Simulation summary

Crystal, Space group, System, Theory, Remark, Result, observed
ordered CuGa₀.₅Al₀.₅O₂, No. 164, -, PBEsol, doubtful, harmonic mean of the directional hole effective masses 4.049 m_0, -
ordered W₀.₅Mo₀.₅O₃, No. 123, -, PBE, doubtful: the gap is so narrow that the bands may be inverted, harmonic mean of the directional hole effective masses 1.881 m_0, -
ordered Mg₀.₅Zn₀.₅Sc₂O₄, No. 216, -, PBE, -, harmonic mean of the directional hole effective masses 1.082 m_0, -
1T-hafnium(IV) selenide, No. 164, +3.6% shear strain between [11-20] and [0001], optB88-vdW, -, harmonic mean of the directional hole effective masses 0.289 m_0; strain energy Es 1.105 meV per atom; shear component of the stress tensor 0.381 GPa, -
TiSi₃O₈, No. 143, at 1.5 GPa, GLLB-SC, doubtful, harmonic mean of the directional hole effective masses 2.424 m_0, -
GeSiO4, Cmmm, -, revPBE+D3(BJ), -, harmonic mean of the directional hole effective masses 1.312 m_0, -
HfPtS2Se2, -, "sheet, +3.2% biaxial strain in its plane", SCAN, doubtful, harmonic mean of the directional hole effective masses 0.427 m_0, -
3R-WS2, R3m, -, PBEsol+D3(BJ), -, harmonic mean of the directional hole effective masses 0.535 m_0, "WS2 (single layer, P63/mmc): hole mass = 0.4 m_e (monolayer, film, 110 K, ARPES)"
ordered HfSe₁.₅S₀.₅, -, "two-dimensional crystal, +1.6% uniaxial strain along a shortest lattice vector", revTPSS, -, harmonic mean of the directional hole effective masses 0.199 m_0, -
Cd₃HgZn₂S₆, No. 8, +1.2% uniaxial strain along [100], r²SCAN, -, harmonic mean of the directional hole effective masses 0.397 m_0; strain energy Es 0.508 meV per atom; longitudinal stress in uniaxial tension (+) or compression (−) 0.699 GPa, -
thortveitite-type scandium pyrosilicate, -, +2% biaxial strain in the (001) plane, PBE, doubtful, harmonic mean of the directional hole effective masses 2.078 m_0, -
ordered ScIn₀.₅Al₀.₅O₃, No. 187, -, PBEsol, -, harmonic mean of the directional hole effective masses 1.308 m_0, -
WMoSe4, -, "sheet, +1% biaxial strain in its plane", GLLB-SC, -, harmonic mean of the directional hole effective masses 0.483 m_0, -
ordered Sn₀.₂₅Ge₀.₂₅Si₀.₅O₂, No. 143, at 6 GPa, PBEsol, doubtful, harmonic mean of the directional hole effective masses 1.190 m_0, -
ordered WS₁.₇₅Se₀.₂₅, No. 156, -, r²SCAN, -, harmonic mean of the directional hole effective masses 0.849 m_0, -
KH₂PO₃S, No. 8, +1% biaxial strain in the (100) plane, PBEsol, doubtful, harmonic mean of the directional hole effective masses 7.523 m_0, -